First-principles data

hybrid DFT (HSE06) run on AgAuTi₄ (Cmmm, orthorhombic) finished: volume = 17.0 Å³ per atom
DFT-PBEsol run on PdCo₄Ni (P2/m, monoclinic) finished: volume = 11.2 Å³ per atom
DFT (r2SCAN) run on TiCsO₆I (P312, trigonal) (remark: without LO-TO splitting) finished: highest zone-center phonon frequency = 692 cm⁻¹
LAK run on Ga₃InN₄ (R3m, rhombohedral) finished: computed smallest direct gap = 1.276 eV [measured: In0.25Ga0.75N (alloy, wurtzite, P63mc): band gap = 2.71 eV (film, spectroscopic ellipsometry)]
DFT (r2SCAN) run on InAlSe3 (R32) finished: computed band gap = 0.67 eV
DFT (r2SCAN) run on rhombohedral aluminium carbide (R3̄m, rhombohedral), +1.8% [0001]/[112̄0] shear strain finished: static dielectric constant = 16.0
DFT (r2SCAN) run on NiSi2 (Fm-3m), -1% biaxial strain in the (001) plane finished: resistivity times mean free path, ρλ (in the basal plane) = 14.27 10⁻¹⁶ Ω m², resistivity times mean free path, ρλ (along c) = 13.18 10⁻¹⁶ Ω m², energy relative to the unstrained cell = 1.380 meV/atom, mean in-plane stress, positive in tension = -1.731 GPa
DFT (r2SCAN) run on gurimite (barium orthovanadate), P = 4 GPa finished: lattice constant a = 5.683 Å, lattice constant c = 21.16 Å, density = 5.402 g/cm³, mean distance to the nearest neighbour = 1.916 Å, shortest distance from Ba to its first shell of neighbours = 2.584 Å, longest distance from Ba to its first shell of neighbours = 2.899 Å [measured: Ba3V2O8 (R-3m) at ambient pressure: a = 5.78, c = 21.34 Å (single crystal, 298 K); Ba3V2O8 (hexagonal, R-3m) at ambient pressure: density = 5.14 g/cm³ (298 K)]
DFT (r2SCAN) run on SbAsN₆ (R3, rhombohedral), +1.5% uniaxial strain parallel to [112̄0] finished: computed smallest direct gap = 1.206 eV
DFT-PBEsol run on GaK₃P₂O₈ (C2/m, monoclinic) finished: mean electron effective mass = 0.53 electron masses
DFT-PBEsol run on AgLiC₂ (P6̄m2, hexagonal) finished: volume = 16.1 Å³ per atom
PET-MAD-S 1.6 (machine-learned potential) run on V₂TiSi₂C₅ (P3m1, trigonal) finished: lowest optical phonon at the zone centre (negative if imaginary) = 103.0 cm⁻¹
PBEsol+SOC run on PtNiF₆ (R3̄, rhombohedral) finished: largest spin moment on one atom = 1.608 μB, largest orbital moment on one atom, in size = 0.108 μB
Stillinger-Weber (force field) run on Hg5S2SeTe2 (I-4m2) finished: shear modulus (Hill average) = 16.75 GPa, Young's modulus (Hill average) = 45.30 GPa, elastic constant C11 = 70.37 GPa, elastic constant C12 = 36.23 GPa, elastic constant C13 = 44.36 GPa, elastic constant C33 = 70.65 GPa
r2SCAN+rVV10 run on GaPd₄ (Cmmm, orthorhombic) finished: density of states within about 0.2 eV of the Fermi level = 0.481 states/eV per atom
BEEF-vdW run on LiSe₅S₃ (P1, triclinic) (remark: doubtful: this method may have relaxed the cell to another structure than the given one) finished: volume = 26.5 Å³ per atom